DFT results

We ran r2SCAN+U on BaMo2(PO4)3 (Cc) and found that its V/N is 14.2 Å³ per atom. When BaMo2(PO4)3 (R-3c) is measured, the volume is 13.52 Å³/atom (diffraction). When SrMg$_{2}$As$_{2}$ (P$\bar{3}$m1, no. 164) is calculated with r²SCAN, the V/N is 25.0 Å³ per atom. We ran HSE06 on SnGeO$_{4}$ (P2$_{1}$/c, no. 14) and found that its V/N is 10.6 Å³ per atom. We ran HSE06+D3 on CdGeO3 ilmenite (R-3) and found that its V/N is 11.1 Å³ per atom. In the lab, CdGeO3 (C2/c) shows a volume of 12.98 Å³/atom (diffraction). When CsCl-type NiGa is calculated with r²SCAN, the V/N is 11.9 Å³ per atom. Experimentally, it has a volume of 12.02 Å³/atom (diffraction). We ran r²SCAN on HfGa$_{4}$C$_{4}$ (P$\bar{3}$m1, no. 164) and found that its V/N is 12.3 Å³ per atom. We ran PBEsol on CaAl$_{2}$Ge$_{2}$ (P$\bar{3}$m1, no. 164) and found that its V/N is 21.1 Å³ per atom. Measurements on CaAl2Ge2 (P-3m1) find a volume of 21.68 Å³/atom (293 K, diffraction). We ran HSE06 on Dy$_{2}$(SeO$_{4}$)$_{3}$ (Pbcn, no. 60) and found that its V/N is 18.4 Å³ per atom. When Y2Cu17 (R-3m) is calculated with r²SCAN, the V/N is 13.4 Å³ per atom. We ran r2SCAN+rVV10 on Ba5Zn6 (Cmmm) and found that its V/N is 32.3 Å³ per atom. We ran r²SCAN on Ho(SH)S (P2$_{1}$/m, no. 11) and found that its V/N is 18.8 Å³ per atom. When kagome FeSn (P6/mmm) is calculated with r²SCAN, the V/N is 18.4 Å³ per atom. Experiment gives it a volume of 18.15 Å³/atom (diffraction). We ran r²SCAN on GaGeO$_{3}$ (C2/c, no. 15) and found that its V/N is 12.2 Å³ per atom. When Hf$_{2}$TiN$_{3}$ (I4/mmm, no. 139) is calculated with r²SCAN, the V/N is 11.0 Å³ per atom. We ran r²SCAN on LaCO (C2/m, no. 12) and found that its V/N is 17.3 Å³ per atom. We ran r²SCAN on Al2SiTe (Pna21) and found that its V/N is 26.4 Å³ per atom. We ran r2SCAN+rVV10 on Zr2CuSi4 (Cmcm) and found that its V/N is 15.9 Å³ per atom. When BaZn$_{2}$O$_{3}$ (Immm, no. 71) is calculated with vdW-DF3-opt2, the V/N is 13.3 Å³ per atom. We ran r²SCAN on CsO$_{3}$ (P2$_{1}$/c, no. 14) and found that its V/N is 20.5 Å³ per atom. We ran r²SCAN on Pd$_{3}$Te$_{4}$ (C2/m, no. 12) and found that its V/N is 23.6 Å³ per atom. When InAlTe$_{3}$ (Cc, no. 9) is calculated with r2SCAN+rVV10, the V/N is 34.0 Å³ per atom. When CaV$_{2}$O$_{6}$ (C2/m, no. 12) is calculated with HSE06, the V/N is 15.1 Å³ per atom. We ran r2SCAN+rVV10 on Ga$_{5}$SnSb$_{3}$Te (P1, no. 1) and found that its V/N is 28.9 Å³ per atom. When Sc$_{4}$SbTe$_{3}$ (P6$_{3}$/mmc, no. 194) is calculated with r²SCAN, the V/N is 25.7 Å³ per atom. We ran r²SCAN on LiBa$_{2}$OsO$_{6}$ (Fm$\bar{3}$m, no. 225) and found that its V/N is 13.3 Å³ per atom. In experiments on LiBa2OsO6 (Fm-3m), the volume is 13.31 Å³/atom (diffraction). When InGeS$_{3}$ (P$\bar{3}$1m, no. 162) is calculated with HSE06, the V/N is 26.4 Å³ per atom. When Ta$_{2}$Se (P4/nmm, no. 129) is calculated with r2SCAN+rVV10, the V/N is 18.9 Å³ per atom. Experiment gives it a volume of 18.67 Å³/atom (diffraction). When Cu$_{2}$CdSiSe$_{3}$S (Cm, no. 8) is calculated with HSE06, the V/N is 21.9 Å³ per atom. We ran r²SCAN on ZnGa3ON3 (Pmn21) and found that its V/N is 11.5 Å³ per atom. We ran r2SCAN+rVV10 on corundum-type In$_{2}$S$_{3}$ and found that its V/N is 22.1 Å³ per atom. As measured, it has a volume of 21.83 Å³/atom (diffraction). When Bi$_{4}$SnTe$_{7}$ (P$\bar{3}$m1, no. 164) is calculated with r2SCAN+rVV10, the V/N is 34.4 Å³ per atom. We ran PBEsol on YNi$_{2}$Ga$_{5}$ (Immm, no. 71) and found that its V/N is 15.7 Å³ per atom.